Calculated properties

When tetragonal Ba₄MgTe₅ (I4/mmm) is calculated with DFT (PBEsol), the elastic Debye temperature θ_D is 180.8 K. We ran DFT (PBEsol) on tetragonal LaMo₂Ge₂C (P4/mmm) and found that its DOS within ~0.2 eV of E_F is 0.518 states/eV per atom, its Voigt–Reuss–Hill shear modulus is 99.98 GPa, its Young's modulus E in the Hill approximation is 250.7 GPa, its C11 is 380.1 GPa, its C12 is 82.74 GPa and its C13 is 86.99 GPa. We ran HSE06+D3 on monoclinic InCl₂Br (C2/m) ([010]–[001] shear strain: +3%) and found that its average nearest-neighbour interatomic distance is 2.569 angstrom, its shortest Cl–neighbor distance in the first coordination shell is 2.536 angstrom and its longest Cl–neighbour distance in the first coordination sphere is 2.542 angstrom. When trigonal Cs₂Mg₂Si₂O₇ (P3̄1m) is calculated with TASK, the calculated band gap is 6.62 eV. When BaPbI (R-3m) (+3% uniaxial strain along [11-20]) is calculated with r2SCAN+D3(BJ), the strain-induced change in total energy is 2.795 meV atom⁻¹ and the uniaxial stress (tension positive) is 0.678 GPa. When monoclinic titanium(IV) selenide (P2₁/c) is calculated with HSE06 hybrid DFT, the calculated band gap is 0.47 eV. When TiSe2 (1T, normal (undistorted) phase, P-3m1) is measured, the band gap is 0.08 eV (single crystal, ARPES). We ran r2SCAN meta-GGA on tetragonal SrMg₄Ge₃ (P4/mmm) (remark: without LO-TO splitting) and found that its highest optical phonon frequency at Γ is 305 cm-1. When monoclinic Sr₂H₄SeS₃ (Cm) (-1% axial strain in the [001] direction) is calculated with r2SCAN+D3(BJ), the wavenumber of the lowest-lying optical phonon at the Brillouin zone centre (negative if imaginary) is 24.13 cm-1.